Computed values

* Ni9ZnIn2 (P4/mmm, no. 123): PBEsol DOS near E_F (about ±0.4 eV) 1.188 states/eV per atom, degree of spin polarisation around E_F -31.04 %, maximum local spin moment 0.458 Bohr magnetons
* ReNb2S3Se3 (P3m1, no. 156): r²SCAN+D3(BJ) DOS near E_F (about ±0.2 eV) 0.876 states/eV per atom
* Sc3CoAg2 (P4/mmm, no. 123), biaxially strained by +1.5% in the (001) plane: PBEsol+SOC total magnetic moment per atom 0.08 μ_B/atom
* CoAu2In2 (P3m1, no. 156): WC DOS near E_F (about ±0.2 eV) 0.749 states/eV per atom, degree of spin polarisation around E_F -42.97 %, maximum local spin moment 0.966 Bohr magnetons
* Hf4Mo (R-3m): PBEsol elastic tensor component C33 243.3 GPa, elastic tensor component C44 39.75 GPa, Poisson's ratio (Voigt–Reuss–Hill average) 0.327, polycrystalline longitudinal elastic wave velocity v_l 3.812 km s⁻¹, shear sound speed (polycrystalline) 1.935 km s⁻¹, θ_D from the mean sound velocity 237.9 K
* Sn2HgZnS4 (Cm, no. 8): MACE-MPA-0 (machine-learned potential) (remark: without LO-TO splitting) highest-frequency Γ mode without LO–TO splitting 295 1/cm
* MgGeAl2In2O8 (Cm): PBEsol volume per atom 11.4 Å^3/atom
* Sc3InO6 (R3): SCAN (remark: doubtful: it includes the strain energy of another functional's geometry) heat of formation -3.38 eV atom⁻¹
* SO2 (Aea2): HSE06+D3 m_e* 2.77 m_0
* Sc4YN5 (I4/m, no. 87): PBEsol heat of formation -2.01 eV atom⁻¹
* Ru3Rh3Al2 (Pmmm): HSE06 frequency of the lowest Γ-point optical mode (negative values denote imaginary frequencies) -86.63 1/cm
* C4H16Cl6N2Pt (Immm, no. 71), under 8 GPa pressure: r²SCANh calculated minimum direct energy gap 2.985 eV
* MgCdHg2Te4 (I-4m2, no. 119): HSE06 DOS near E_F (about ±0.2 eV) 0.277 states/eV per atom
* Zr2BiN (P6_3/mmc, no. 194): TM (remark: doubtful: it includes the strain energy of another functional's geometry) heat of formation -1.10 eV atom⁻¹
* Ti2CoCuAl4 (R-3m, no. 166), biaxially strained by +0.5% in the (11-20) plane: PBEsol volume per atom 14.0 Å^3/atom
* Si2CSn (Pmm2, no. 25): r²SCAN (remark: doubtful: the average over energy may be far from the value at the Fermi level itself, and can even change the other way) DOS near E_F (about ±0.2 eV) 0.396 states/eV per atom
* SrIn2O4 (C2/m, no. 12), same cell size and shape as SrBi2O4: r²SCAN+D3(BJ) reciprocal of the direction-averaged inverse hole effective mass 2.197 m_0
* PuPd (Pnma, no. 62): BEEF-vdW volume per atom 24.2 Å^3/atom; vs expt.: volume 23.62 Å³/atom (diffraction)
* NiPtBi3 (P2_1/m, no. 11), under 4 GPa pressure: r²SCAN+rVV10 volume per atom 22.0 Å^3/atom
* PbCd2SSe2 (Cm, no. 8): HSE06 calculated minimum direct energy gap 2.554 eV
* Ti4GaSn (P-6m2, no. 187), biaxially strained by +0.5% in the (0001) plane: MS-PBEl DOS near E_F (about ±0.2 eV) 0.962 states/eV per atom, E_strained − E_unstrained 0.827 meV/atom, half-trace of the in-plane stress tensor (compression negative) 1.618 GPa
* 1T-Sc2CCl2: r²SCAN+D3(BJ) reciprocal of the direction-averaged inverse hole effective mass 1.022 m_0, G_Hill 30.96 GPa, E_Hill 76.88 GPa, elastic tensor component C11 181.9 GPa, elastic tensor component C12 44.14 GPa
* HfSeH2 (R3m): HSE06 (remark: doubtful) reciprocal of the direction-averaged inverse hole effective mass 0.665 m_0
* Bi2WO6 (Aea2, no. 41), biaxially strained by -2% in the (100) plane: HSE06 d_max from O to its first coordination shell 2.771 angstrom, strain perpendicular to the (100) plane 0.921 %